Computed values

Formula & Space group & Case & Functional & Remark & Result & observed \\
\hline
Sr-Mg-Cd compound SrMgCd$_{5}$ & I-4m2, no. 119 & - & PET-MAD-S 1.6 (machine-learned potential) & - & G$_{VRH}$ 20.40 GPa; isotropic Young's modulus in the Voigt–Reuss–Hill (VRH) scheme 53.27 GPa; elastic tensor component C$_{11}$ 79.57 GPa; elastic tensor component C$_{12}$ 33.22 GPa; elastic tensor component C$_{13}$ 22.63 GPa; elastic tensor component C$_{33}$ 95.33 GPa & - \\
Mg-Sc-Co-Ni compound Mg$_{4}$Sc$_{4}$CoNi & Cmmm, no. 65 & - & DFT-LDA & doubtful: it includes the strain energy of another functional's geometry & formation energy from the elements -0.20 eV per atom & - \\
Pb5SnTe6 & C2/m & +1.5% biaxial strain in the (100) plane & HSE & - & calculated bandgap energy 0.83 eV & - \\
Hg$_{2}$S$_{4}$SeZn$_{3}$ & R3m, no. 160 & - & r2SCAN+D4 & - & calculated bandgap energy 0.16 eV & - \\
BrSSb & C2/m, no. 12 & - & rVV10 & - & volume per atom 27.8 A^3/atom & BrSSb (Pnma): volume 26.01 Å³/atom (diffraction) \\
LiICl2 & P63/mmc & - & PET-OMAD-S (machine-learned potential) & - & formation energy from the elements -1.03 eV per atom & - \\
Sr3Ga4 & Immm & - & r²SCAN & - & formation energy from the elements -0.54 eV per atom & - \\
Zn-Hf-Bi compound ZnHfBi & P4/nmm, no. 129 & - & r²SCAN & - & unit cell dimension a 4.358 Å; c-axis lattice parameter 7.044 Å; ρ 11.24 g/cm³; mean nearest-neighbour (NN) spacing 2.893 Å; average nearest-neighbor distance around Bi (CN = 9) 3.087 Å & - \\
GaLaO$_{2}$S & P4mm, no. 99 & - & MGGAC & - & electron band mass 0.27 m₀ & - \\
Ti-Au compound TiAu$_{4}$ & I4/m, no. 87 & (110) plane strained biaxially by +2.4%, remaining dimensions unchanged & GGA-PBEsol & - & wavenumber of the lowest-lying optical phonon at the Brillouin zone centre (negative if imaginary) 61.71 cm⁻¹ & - \\
Ta-Ni-Ga compound TaNi$_{4}$Ga & F-43m, no. 216 & - & DFT-LDA & - & near-Fermi-level density of states (DOS, window half-width ≈ 0.2 eV) 0.930 states/eV per atom & - \\
Y-Au-Al compound YAu$_{2}$Al$_{3}$ & P6/mmm, no. 191 & - & GGA-PBEsol & - & B$_{0}$ 114 GPa & - \\
Ge$_{3}$Ru$_{2}$Si & P3m1, no. 156 & in the unit cell of Sn$_{2}$SiGe$_{3}$ & GGA-PBEsol & - & calculated bandgap energy 0.00 eV & - \\
Ni3AuSn2 & P6/mmm & - & DFT-LDA & doubtful: it includes the strain energy of another functional's geometry & formation energy from the elements -0.14 eV per atom & - \\
Hf4NiCu & P4/mmm & - & BLYP & - & near-Fermi-level density of states (DOS, window half-width ≈ 0.2 eV) 0.635 states/eV per atom & - \\
CdZn2STeSe & C2 & - & RS-DDH & - & calculated minimum direct band gap 1.871 eV & - \\
lithium rhodium oxide (Li$_{3}$RhO$_{4}$) & Cmmm, no. 65 & under biaxial strain of +2% in the (010) plane & r2SCAN+D3(BJ) & - & net magnetic moment μ 0.00 μ_B/atom & - \\
Ba-Pt-Zn compound BaPt$_{4}$Zn & F-43m, no. 216 & - & r²SCAN & - & volume per atom 19.1 A^3/atom & - \\
copper molybdenum bromide (Cu$_{2}$MoBr$_{6}$) & R-3, no. 148 & - & r2SCAN+rVV10 & - & volume per atom 25.5 A^3/atom & - \\
ZrPdIn5 & P4/mmm & - & PET-MAD-S 1.6 (machine-learned potential) & - & B$_{0}$ 70 GPa & - \\
W-Ir-Ni compound W$_{2}$IrNi & Pmm2, no. 25 & [100] axis strained uniaxially by -3% & GGA-PBEsol & without LO-TO splitting & ω$_{max}$(Γ) 230 cm⁻¹ & - \\
Lu-Mn-Ni-Sn compound Lu$_{2}$Mn$_{3}$NiSn$_{4}$ & C222, no. 21 & in the unit cell of Lu$_{2}$Mn$_{3}$NiGe$_{4}$ & v2-sregTM & - & net magnetic moment μ 0.49 μ_B/atom & - \\
MgAuCuSn & F-43m & - & PET-OMat-S (machine-learned potential) & doubtful: the cell is unstable against strain in DFT & elastic tensor component C$_{11}$ 63.70 GPa; elastic tensor component C$_{12}$ 79.53 GPa; elastic tensor component C$_{44}$ 8.46 GPa & - \\
Zr-Ti-Au compound Zr$_{2}$TiAu & P4/mmm, no. 123 & - & PET-OMat-S (machine-learned potential) & - & volume per atom 20.1 A^3/atom & - \\